Computed values

HfSnS4 in P-3m1 (uniaxial [11-20] strain of -1.6%) was studied in r2SCAN+D3(BJ), where its average volume per atom equals 22.4 Å^3/atom. wurtzite GaSb in P63mc (started as Cmc21) was studied in RPBE, where its average volume per atom equals 31.6 Å^3/atom. SrYCoO4 in Cmcm (Amm2 chemical order, 78% hetero-pairs) was studied in PW91 (remark: doubtful: it includes the strain energy of another functional's geometry), where its ΔHf equals -2.50 eV atom⁻¹. Within PET-OMat-S (machine-learned potential), NbWAl6 in P4/mmm is found to have a wavenumber of the lowest-lying optical phonon at the Brillouin zone centre (negative if imaginary) of 114.4 cm⁻¹. ScGa2Y3N6 in Cm was studied in PBEsol, where its theoretical lowest direct band-gap energy E_dir equals 1.737 eV. Within PBE, Mo3ReS5Se3 in Pm is found to have a theoretical bandgap energy of 0.00 eV. Within PBEsol, Li2AsCl in P-6m2 (external pressure of 4 GPa) (remark: doubtful) is found to have a mean density of states in a window of roughly ±0.2 eV centred on EF of 0.092 states/eV per atom. Within LDA, Cs2MgAsI in Ima2 is found to have a theoretical lowest direct band-gap energy E_dir of 1.045 eV. Within PBEsol, WSiC2 in P3m1 (uniaxial [11-20] strain of -0.5%) is found to have an average volume per atom of 11.4 Å^3/atom. TiSnS4 in I-4 (+1.5% uniaxial strain along [001]) was studied in LDA, where its theoretical lowest direct band-gap energy E_dir equals 1.036 eV. Within PBE, MoAg in Cmmm ((100) biaxial strain, ε = -1.6%) is found to have a mean density of states in a window of roughly ±0.2 eV centred on EF of 0.704 states/eV per atom, an average electron speed at the Fermi level of 5.615 10⁵ m/s and a mean in-plane stress (negative in compression) of -0.638 GPa. Within PBE, TaNb2C3 in Immm is found to have an average volume per atom of 11.2 Å^3/atom. KEuHfWO6 in F-43m was studied in LAK (remark: doubtful), where its mean density of states in a window of roughly ±0.2 eV centred on EF equals 0.249 states/eV per atom and its spin polarization around the Fermi energy equals 8.73 %. ordered NaMg0.5Zn0.5As in P-4m2 (biaxially strained by +2% in the (001) plane, cell otherwise fixed) was studied in LDA, where its wavenumber of the lowest-lying optical phonon at the Brillouin zone centre (negative if imaginary) equals 96.75 cm⁻¹. Within r2SCAN+rVV10, LiMnO2 in R3m (remark: not the ground state) is found to have a mean density of states in a window of roughly ±0.2 eV centred on EF of 0.583 states/eV per atom, an average electron speed at the Fermi level of 1.483 10⁵ m/s, a spin polarization around the Fermi energy of 100 % and a largest local magnetic moment (spin contribution) of 3.801 μ_B. Experiment gives LiMnO2 (Pmmn) an ordered moment of 3.69 μB (for Mn, at 11 K, by neutron diffraction, on a powder). Within GFN1-xTB (tight binding), PtS2 in P-3m1 (biaxially strained by +2% in the (0001) plane, cell otherwise fixed) (remark: without LO-TO splitting) is found to have a top zone-centre optical mode of 270 cm⁻¹. In experiments on PtS2 (P-3m1), the highest zone-centre phonon is 343 cm⁻¹ (film, Raman).